Compound	Symmetry	Case	experiment	Method	Remark	Result
Mo4S5Se3	P3m1	W substituting for Mo (site 1 of 4), 1 in 12	-	PBE+D3(BJ)	-	theoretical widest gap near the Fermi level 0.511 eV; theoretical gap between filled and empty levels 0.511 eV
MgCd$_2$Zn$_2$Te$_5$	Cm	neutral Zn monovacancy (VZn) (site 1 of 2), 30-atom supercell	-	r2SCAN+rVV10	doubtful	theoretical widest gap near the Fermi level 1.313 eV
MgCdHgSe$_3$	P3m1	-	-	PBE0@PBE	-	theoretical widest gap near the Fermi level 1.757 eV; theoretical gap between filled and empty levels 1.757 eV
W$_2$Mo$_2$SSe$_7$	Cm	-	-	DFT-LDA	-	theoretical widest gap near the Fermi level 0.724 eV; theoretical gap between filled and empty levels 0.724 eV
GaP	R$\bar{3}$m	Ge dopant on a P site (GeP), doped at 1 in 14, biaxially strained by +0.75% in the (0001) plane	undoped GaP (F-43m): band gap = 2.27 eV	PBE+D3	-	theoretical widest gap near the Fermi level 0.660 eV; theoretical gap between filled and empty levels 0.000 eV
CsRbCl$_2$	P4/mmm	Ba dopant on a Rb site (BaRb), doped at 1 in 8, biaxially strained by +2% in the (001) plane	-	GGA-PBE	-	theoretical widest gap near the Fermi level 4.589 eV; theoretical gap between filled and empty levels 0.000 eV
WMoS$_4$	P$\bar{6}$m2	Se dopant on a S site (SeS) (next to 3 W), sublattice concentration 1/16	undoped WMoS4 (alloy, P63/mmc): band gap = 1.4 eV (photoluminescence at ambient conditions)	GFN1-xTB (tight binding)	doubtful: it relaxed to a cell whose proportions differ from the given one's by over 8%	theoretical widest gap near the Fermi level 0.872 eV; theoretical gap between filled and empty levels 0.872 eV
InAlO$_3$	P6$_3$/mmc	neutral O monovacancy (VO) (3-fold site), 30-atom supercell	-	GGA-PBEsol	-	theoretical widest gap near the Fermi level 0.809 eV; theoretical gap between filled and empty levels 0.799 eV
In$_3$Al$_2$P$_5$	Imm2	neutral Al monovacancy (VAl), 30-atom supercell	In3Al2P5 (alloy, P63mc): band gap = 2.23 eV (nanostructure, 300 K, photoluminescence)	GGA-PBE	doubtful: the moment doesn't fit the electron count, so bands are partly filled on this k-mesh	theoretical widest gap near the Fermi level 0.965 eV; theoretical gap between filled and empty levels 0.000 eV
Sc$_4$GaN$_5$	R$\bar{3}$m	In dopant on a Ga site (InGa), sublattice concentration 1/4	-	DFT-LDA	-	theoretical widest gap near the Fermi level 0.308 eV; theoretical gap between filled and empty levels 0.308 eV
defect chalcopyrite HgGa$_2$S$_4$	I$\bar{4}$	Al dopant on a Hg site (AlHg), sublattice concentration 1/5	undoped HgGa2S4 (I-4): band gap = 2.84 eV	r²SCAN	-	theoretical widest gap near the Fermi level 2.106 eV; theoretical gap between filled and empty levels 0.000 eV
beta-Y2Si2O7	C2/m	Ti substituting for Y, 1 in 8	-	r²SCAN	-	theoretical widest gap near the Fermi level 3.248 eV; theoretical gap between filled and empty levels 1.061 eV
Si$_2$CO$_6$	C2	-	-	r²SCAN	-	theoretical widest gap near the Fermi level 7.087 eV; theoretical gap between filled and empty levels 7.087 eV
wurtzite ZnS	P63mc	As substituting for S, 1 in 18	undoped ZnS (2H, P63mc): band gap = 3.91 eV (2 K, gap at Gamma)	PBEsol+D3(BJ)	-	theoretical widest gap near the Fermi level 1.585 eV; theoretical gap between filled and empty levels 0.000 eV
chalcopyrite CdSiAs$_2$	-	-	band gap = 1.6 eV	SCAN	-	theoretical widest gap near the Fermi level 0.970 eV; theoretical gap between filled and empty levels 0.970 eV
MgCdInGa3O8	R3m	-	-	HSE06@PBE	-	theoretical widest gap near the Fermi level 3.499 eV; theoretical gap between filled and empty levels 3.499 eV